DFT results

Y6AlGaN2 (Fm-3m, cubic), under +6.75% shear between [110] and [001] / r2SCAN (remark: without LO-TO splitting) / highest phonon wavenumber at q = 0 (without LO–TO splitting): 441 cm^-1
Ti4PAsBiSb (P2/m, monoclinic), +3% equibiaxial strain in (001), other strain components zero / PBEsol (remark: without LO-TO splitting) / highest phonon wavenumber at q = 0 (without LO–TO splitting): 423 cm^-1
KCO2H (Cmcm) / PBEsol (remark: without LO-TO splitting) / highest phonon wavenumber at q = 0 (without LO–TO splitting): 2842 cm^-1
Zr4InGa (I422) / PET-OMAD-S (machine-learned potential) (remark: without LO-TO splitting) / highest phonon wavenumber at q = 0 (without LO–TO splitting): 234 cm^-1
chalcopyrite copper gallium disulfide, -0.75% (001) biaxial strain / HSE06 (remark: without LO-TO splitting) / highest phonon wavenumber at q = 0 (without LO–TO splitting): 367 cm^-1 [experiment: unstrained CuGaS2 (chalcopyrite, I-42d): highest zone-centre phonon = 372 cm⁻¹ (Raman spectroscopy)]
SrGeBr (R-3m) / PBEsol (remark: doubtful: it relaxed to a cell whose proportions differ from the given one's by over 8%; without LO-TO splitting) / highest phonon wavenumber at q = 0 (without LO–TO splitting): 210 cm^-1
Ag2HgGeS3Se (Cm, monoclinic) / r2SCAN (remark: without LO-TO splitting) / highest phonon wavenumber at q = 0 (without LO–TO splitting): 367 cm^-1
BaCdAu2Zn (F222, orthorhombic) / SevenNet-l3i5 (machine-learned potential) (remark: without LO-TO splitting) / highest phonon wavenumber at q = 0 (without LO–TO splitting): 111 cm^-1
VGeAs (I4mm, tetragonal) / LDA (remark: without LO-TO splitting) / highest phonon wavenumber at q = 0 (without LO–TO splitting): 256 cm^-1
Sr4SnGeO8 (C2/m) / PBEsol (remark: without LO-TO splitting) / highest phonon wavenumber at q = 0 (without LO–TO splitting): 770 cm^-1
LiPd2Sn (Fm-3m), on the lattice of ZrPd2Sn / PBEsol (remark: without LO-TO splitting) / highest phonon wavenumber at q = 0 (without LO–TO splitting): 285 cm^-1
RbTlSb2S4 (C2, monoclinic) / SG4 (remark: without LO-TO splitting) / highest phonon wavenumber at q = 0 (without LO–TO splitting): 330 cm^-1